r2SCAN meta-GGA predicts that monoclinic Ti6C2N (#12) (remark: the magnetic order is undecided) has a largest atomic magnetic moment of 0.06 μB, a magnetisation μ_0M of 0.03 T, a magnitude of the spin polarization at the Fermi level of 36 % and a FM stabilisation energy against the most favourable competing order of 2 meV per magnetic atom.
r2SCAN meta-GGA predicts that Zr8Ge7WO32 (I-4) has a largest atomic magnetic moment of 0.76 μB, a magnetisation μ_0M of 0.00 T and a FM stabilisation energy against the most favourable competing order of -2 meV per magnetic atom.
r2SCAN+U gives orthorhombic erbium manganite (ErMnO3) (#62) (remark: 4f moments left out) a largest atomic magnetic moment of 3.34 μB, a magnetisation μ_0M of 0.84 T and a FM stabilisation energy against the most favourable competing order of 4 meV per magnetic atom.
r2SCAN meta-GGA gives orthorhombic ordered FeGa0.25Al0.75 (#47) a largest atomic magnetic moment of 2.51 μB, a magnetisation μ_0M of 0.00 T, a magnitude of the spin polarization at the Fermi level of 0.00 % and a FM stabilisation energy against the most favourable competing order of -122 meV per magnetic atom.
r2SCAN meta-GGA predicts that trigonal SrHf15Ti16Al16 (#164) has a largest atomic magnetic moment of 0.61 μB, a magnetisation μ_0M of 0.00 T, a magnitude of the spin polarization at the Fermi level of 0.00 % and a FM stabilisation energy against the most favourable competing order of -9 meV per magnetic atom.
r2SCAN meta-GGA predicts that ThCr2Si2-type CeNi2As2 has a largest atomic magnetic moment of 0.86 μB, a magnetisation μ_0M of 0.00 T, a magnitude of the spin polarization at the Fermi level of 0.00 % and a FM stabilisation energy against the most favourable competing order of -4 meV per magnetic atom.
r2SCAN meta-GGA predicts that orthorhombic strontium molybdate(IV) (SrMoO3) (#62) has a largest atomic magnetic moment of 0.80 μB, a magnetisation μ_0M of 0.00 T, a magnitude of the spin polarization at the Fermi level of 0.00 % and a FM stabilisation energy against the most favourable competing order of -110 meV per magnetic atom.
r2SCAN meta-GGA gives cubic FeRh7 (#225) a largest atomic magnetic moment of 3.47 μB, a magnetisation μ_0M of 0.00 T, a magnitude of the spin polarization at the Fermi level of 0.00 % and a FM stabilisation energy against the most favourable competing order of -81 meV per magnetic atom.
HSE06 hybrid DFT predicts that cubic Ba2MnTeO6 (#225) has a largest atomic magnetic moment of 4.25 μB, a magnetisation μ_0M of 0.00 T and a FM stabilisation energy against the most favourable competing order of -23 meV per magnetic atom. As measured, Ba2MnTeO6 (Fm-3m) has an ordered moment of 4.34 μB (for Mn, 2.1 K, neutron powder diffraction).
HSE06 hybrid DFT gives rhombohedral Gd15Cu16VO48 (#146) (remark: the magnetic order is undecided) a largest atomic magnetic moment of 6.89 μB and a magnetisation μ_0M of 0.07 T.
r2SCAN meta-GGA gives triclinic RhHf7Ti16O48 (#1) (remark: the magnetic order is undecided) a largest atomic magnetic moment of 0.53 μB, a magnetisation μ_0M of 0.01 T and a FM stabilisation energy against the most favourable competing order of 0.0 meV per magnetic atom.
r2SCAN+rVV10 predicts that trigonal PdTiTe2 (#164) (remark: the magnetic order is undecided) has a largest atomic magnetic moment of 0.33 μB, a magnetisation μ_0M of 0.00 T, a magnitude of the spin polarization at the Fermi level of 0.00 % and a FM stabilisation energy against the most favourable competing order of -2 meV per magnetic atom.